DFT results

Within r2SCAN, CaMg3Zn (space group P21/m) is found to have an average volume per atom of 24.3 A^3/atom.
Within r2SCAN, SbScZr2 (space group Cmcm) is found to have an average volume per atom of 23.5 A^3/atom.
Within r2SCAN, CaSe2 (space group I4/mcm) is found to have an average volume per atom of 24.6 A^3/atom.
ScZr3 (space group P63/mmc) was studied in r2SCAN, where its average volume per atom equals 23.6 A^3/atom.
Within r2SCAN, MgSe3Zn2 (space group Cmc21) is found to have an average volume per atom of 23.9 A^3/atom.
Within r2SCAN, Al3Co4Fe (space group Im-3m) is found to have an average volume per atom of 11.2 A^3/atom.
Measurements on K2CO3 (P21/c) find a volume of 15.71 Å³/atom (diffraction). K2CO3 (space group P63/mmc) was studied in rev-vdW-DF2, where its average volume per atom equals 16.2 A^3/atom.
In experiments on MgAl2S4 (Pnma), the volume is 19.10 Å³/atom (diffraction). Within HSE06+D3, MgAl2S4 (space group R-3m) is found to have an average volume per atom of 19.7 A^3/atom.
MgZn2P2 (space group P-3m1) was studied in r2SCAN+rVV10, where its average volume per atom equals 17.1 A^3/atom.
Within r2SCAN+rVV10, BO3SbSr3 (space group P63/mmc) is found to have an average volume per atom of 20.9 A^3/atom.
Within r2SCAN+U, WMo2O6 (space group P42/mnm) is found to have an average volume per atom of 11.9 A^3/atom.
Ge2InLiO6 (space group C2/c) was studied in r2SCAN, where its average volume per atom equals 12.1 A^3/atom.
Within r2SCAN, Mg2Sc3Zr (space group P4/mmm) is found to have an average volume per atom of 23.7 A^3/atom.
SrZnAsF (space group P4/nmm) was studied in r2SCAN, where its average volume per atom equals 19.2 A^3/atom.
Experiment gives Ca2SiO4 (P21/c) a volume of 12.32 Å³/atom (diffraction). Within r2SCAN, α-dicalcium silicate (space group P-3m1) is found to have an average volume per atom of 13.9 A^3/atom.
AgGaTe3Zn (space group Cm) was studied in r2SCAN, where its average volume per atom equals 30.0 A^3/atom.
Within HSE06, AlCuSeTe (space group Cc) is found to have an average volume per atom of 24.7 A^3/atom.
Within r2SCAN, Ge4InPd2Y4 (space group C2/m) is found to have an average volume per atom of 20.8 A^3/atom.
GeSi3 (space group P-4m2) was studied in r2SCAN, where its average volume per atom equals 20.7 A^3/atom.
Within r2SCANh, Cs2W(O2)4 (space group P21/c) is found to have an average volume per atom of 18.1 A^3/atom.
Measurements on O10P2SrV2 (Fdd2) find a volume of 11.50 Å³/atom (293 K, diffraction). O10P2SrV2 (space group Fdd2) was studied in r2SCAN+U, where its average volume per atom equals 11.5 A^3/atom.
Within r2SCAN, K2MnCr2Se6 (space group C2/m) is found to have an average volume per atom of 25.0 A^3/atom.
TaRu4Ga3 (space group I4/mmm) was studied in r2SCAN, where its average volume per atom equals 14.0 A^3/atom.
Within r2SCAN, Ac2MgO2 (space group I4/mmm) is found to have an average volume per atom of 28.1 A^3/atom.
Measurements on CuLiO (I4/mmm) find a volume of 11.50 Å³/atom (diffraction). Within r2SCAN, CuLiO (space group I4/mmm) is found to have an average volume per atom of 11.2 A^3/atom.
Within HSEsol, Zn2Si2As3P (space group C2) is found to have an average volume per atom of 20.4 A^3/atom.
Experiment gives CoNa4O3 (Cc) a volume of 14.67 Å³/atom (diffraction). Within r2SCAN+U, CoNa4O3 (space group Cc) is found to have an average volume per atom of 14.5 A^3/atom.
Within r2SCAN, BaMn2O11Ru4 (space group C2/c) is found to have an average volume per atom of 11.3 A^3/atom.
Co6GaMn5 (space group Cmmm) was studied in r2SCAN, where its average volume per atom equals 11.4 A^3/atom.
Within r2SCANh, NdO6TaTi (space group Pna21) is found to have an average volume per atom of 12.2 A^3/atom.
AgCd2InS4 (space group I-42m) was studied in r2SCAN+rVV10, where its average volume per atom equals 24.6 A^3/atom.
Measurements on ZnAl2O4 (Fd-3m) find a volume of 9.44 Å³/atom (diffraction). Within r2SCAN+U, gahnite (zinc aluminate) is found to have an average volume per atom of 9.4 A^3/atom.